Formula & Symmetry & Case & Method & Remark & Calculated band gap [eV] & experimental value \\
\hline
CdZnTe2 & R3m, #160 & at 0.5 GPa & mBJ & - & 1.80 & - \\
InGaAl3As5 & R3m, #160 & - & HSEsol & - & 1.04 & - \\
Ca2MgZnN2I2 & Cmm2, #35 & on the lattice of Ca2MgCdN2I2 & HSE06@PBE & - & 1.49 & - \\
Zr2TiGeO8 & Cm, #8 & - & r²SCAN & - & 3.42 & - \\
rhombohedral indium oxide & - & +1.5% shear strain between [1-100] and [0001] & r²SCAN & - & 1.78 & unstrained In2O3 (corundum (α), R-3c): optical gap 3.7 eV \\
ScBiSe2Te & - & sheet & PBE & - & 0.89 & - \\
WSSe & P-6m2 & +3% biaxial strain in the (0001) plane & LDA & - & 0.37 & WSSe (P3m1): optical gap 1.84 eV (film, 1 layer, photoluminescence band centre) \\
SiGe & R-3m & +1% biaxial strain in the (10-10) plane & HSE06 & - & 0.86 & Si0.5Ge0.5 (alloy, amorphous): optical gap 1.43 eV (film, hydrogenated a-Si,Ge:H, about 50 at.% Ge, magnetron sputtered, Tauc plot) \\
CaFe2PbO6 & P4/mmm & - & PBEsol & - & 0.00 & - \\
titanium dioxide & Fd-3m, #227 & +2.4% biaxial strain in the (001) plane, other dimensions held & PBE & - & 3.11 & TiO2 (TiO2(B)): band gap 3.0 eV (n-type) \\
Na4ZrCO6 & C2, #5 & +3% biaxial strain in the (010) plane, other dimensions held & PBE0@PBE & - & 5.57 & - \\
CaH4ZnO4 & - & sheet, +1% biaxial strain in its plane & HSE06@PBE & - & 4.68 & - \\
Na6NP & P-6m2 & - & rSCAN & doubtful: the gap is so narrow that the bands may be crossed or inverted & 0.11 & - \\
YIn2Al2N5 & Cm & +1% uniaxial strain along [010] & PBE & - & 1.19 & - \\
YInAl2N4 & P2/m, #10 & - & WC & - & 1.32 & - \\
Al4NPAs2 & R3m, #160 & - & r²SCAN & doubtful: the gap is so narrow that the bands may be crossed or inverted & 0.12 & - \\
Sc3AlO6 & Cm, #8 & -1.6% uniaxial strain along [010] & PBE & - & 3.62 & - \\
RuCo2NiSi8 & Pmmm & +1.5% biaxial strain in the (001) plane, other dimensions held & PBEsol & - & 0.00 & - \\
NaPdPSe4 & I4/mcm & -0.5% biaxial strain in the (100) plane & PBEsol & - & 0.72 & - \\
Ca3AsSb & Pm-3m, #221 & on the lattice of Ca3AsBi & r²SCANh & - & 1.40 & - \\
BaPbZr2O6 & Cm, #8 & - & GW (G0W0@PBE) & - & 4.52 & - \\
boron nitride & P6_3/mmc, #194 & - & HSE06@PBE & - & 4.89 & band gap 5.9 eV (h-BN, approximate) \\
In6PNAs2Sb2 & Cm & - & HSE06 & - & 0.00 & - \\
Li2SrNb2O7 & I4/mmm, #139 & +0.5% uniaxial strain along [001] & HSE06@PBE & - & 3.49 & - \\